DFT results

## RhSn2 (Cmce, #64), -1% uniaxial strain along [100]
LDA results
remark: doubtful: the average over energy may be far from the value at the Fermi level itself, and can even change the other way
D(E) averaged from about 0.4 eV below to about 0.4 eV above E_F: 0.391 states/eV per atom

## Fe9Al2Zn (P-3m1, #164)
r2SCAN results
lowest Γ-point phonon frequency excluding acoustic modes (imaginary reported as negative): 123.8 1/cm

## Pd2CdAuZn (Cmcm, #63)
vdW-DF-C09 results
calculated band-gap energy: 0.00 eV

## Mn2CAs2O2 (C2/m, #12)
mTASK results
magnetization M: 0.00 μB/atom

## C3H5AuClN (P21/m, #11)
HSE06+D3 results
remark: doubtful
conduction-band effective mass: 2.21 m_0

## Ti2Co (I4/mmm), +2.4% uniaxial strain along [110], other dimensions held
HSE06 results
D(E) averaged from about 0.2 eV below to about 0.2 eV above E_F: 0.542 states/eV per atom
spin polarization near the Fermi level: 17.80 %
largest atomic spin magnetic moment: 1.700 μ_B
strain energy: 6.180 meV per atom
σ (uniaxial, tension positive): 5.387 GPa

## NaGeBiTe3 (P3m1, #156), +2% uniaxial strain along [0001], other dimensions held
r2SCAN results
conduction-band effective mass: 0.19 m_0

## Mg2HgMnTe4 (P3m1, #156)
LDA (VWN) results
remark: not the ground state; doubtful: the gap is so narrow that the bands may be inverted
conduction-band effective mass: 0.06 m_0

## In2PAs (Pm), +0.8% biaxial strain in the (001) plane
PBEsol results
strain energy: 1.136 meV per atom
mean in-plane stress σ_∥ (positive = tensile): 0.825 GPa

## CrSn3 (I4/mmm, #139)
PET-OMat-S (machine-learned potential) results
c44: 6.47 GPa
polycrystalline Poisson's ratio ν (Hill average): 0.413
v_L (polycrystal): 3.123 km/s
polycrystalline shear wave velocity: 1.204 km/s
θ_D from the mean sound velocity: 139.9 K

## Al2SSe2 (I41md, #109), at 1 GPa
PBEsol+SOC results
calculated band-gap energy: 2.43 eV

## Hf3In2 (R-3m, #166), at 2 GPa
AM05 results
D(E) averaged from about 0.2 eV below to about 0.2 eV above E_F: 0.943 states/eV per atom

## SrBi2O6 (P-31m, #162)
mBJ results
median optical transition energy E_med: 7.963 eV

## Gd3SnN (Pm-3m, #221)
HSE06 results
D(E) averaged from about 0.2 eV below to about 0.2 eV above E_F: 0.415 states/eV per atom
spin polarization near the Fermi level: 16.80 %
largest atomic spin magnetic moment: 7.025 μ_B

## D022 VPt3, -2.4% biaxial strain in the (001) plane
SevenNet-0 (machine-learned potential) results
strain energy: 12.68 meV per atom
mean in-plane stress σ_∥ (positive = tensile): -5.853 GPa

## MnNi5Cu6 (Immm, #71), at 3 GPa
r2SCAN results
largest Ni–ligand distance in the first coordination shell: 2.539 Å
volumetric change: -1.610 %

## C6H9N3Se2 (P21, #4)
rVV10 results
remark: doubtful
unit cell dimension b: 7.714 Å

## Ga2TeSe4 (I4/m, #87), +1% uniaxial strain along [001]
PBEsol results
calculated band-gap energy: 1.34 eV

## HgCr2O4 (I41/amd, #141)
HSE06 results
calculated band-gap energy: 2.83 eV

## C4H12Br6O4Ta2 (P-1, #2)
DD-RSH-CAM results
calculated band-gap energy: 5.07 eV

## CaFeNiSi2 (I-4m2, #119), -3% biaxial strain in the (001) plane, other dimensions held
r2SCAN results
D(E) averaged from about 0.2 eV below to about 0.2 eV above E_F: 0.370 states/eV per atom
strain energy: 28.94 meV per atom
mean in-plane stress σ_∥ (positive = tensile): -10.95 GPa

## CoAu3Sn4 (P-3m1, #164)
PET-OMat-S (machine-learned potential) results
formation energy from the elements: -0.16 eV/atom

## PbZrSe3 (Pm-3m, #221)
SCAN+rVV10 results
volume per atom: 28.1 Å³ per atom

## Ta3In2Te6 (R32)
PBEsol results
density: 8.457 g/cm3
mean nearest-neighbour distance: 2.868 Å
unit-cell parameter a: 6.357 Å
unit cell dimension c: 25.89 Å
average distance from the Te site to its 3 nearest neighbors: 2.778 Å

## SnSe2 (R-3m, #166)
r²SCAN+D3(BJ) results
remark: doubtful
volume per atom: 26.7 Å³ per atom
observed: SnSe2 (P-3m1): volume 25.74 Å³/atom (diffraction)

## FePdNi2N (P4/mmm, #123)
MACE-MPA-0 (machine-learned potential) results
Hill-averaged shear modulus G_H: 75.36 GPa
E_VRH: 198.1 GPa
c11: 293.8 GPa
c12: 134.4 GPa
c13: 120.4 GPa
c33: 265.3 GPa

## Ge7S5SeTe (R3m, #160)
r2SCAN results
formation energy from the elements: -0.14 eV/atom

## Cd3Hg4SSe6 (Cm, #8)
PET-MAD-S 1.6 (machine-learned potential) results
remark: without LO-TO splitting
highest Γ-point phonon frequency: 258 1/cm

## MoO3 (Cmcm)
ωB97X results
calculated E_g (direct): 6.778 eV
observed: MoO3 (orthorhombic alpha-MoO3, Pnma): smallest direct gap 3.2 eV (nanostructure, diffuse reflectance spectroscopy)

## MnCoSi (P-62m, #189)
r2SCAN results
magnetization M: 1.29 μB/atom

## MnB (Cmcm), +1.6% biaxial strain in the (010) plane, other dimensions held
LDA results
D(E) averaged from about 0.2 eV below to about 0.2 eV above E_F: 0.450 states/eV per atom
average electron speed at the Fermi level: 3.006 10⁵ m/s
spin polarization near the Fermi level: 3.09 %

## LaPt3Ge (P4mm, #99)
PBEsol results
remark: without LO-TO splitting
highest Γ-point phonon frequency: 286 1/cm